DFT results

formula	functional	calculated energy band gap [eV]	experimental value
B1 RbI	revPBE+D3(BJ)	4.10	band gap 5.8 eV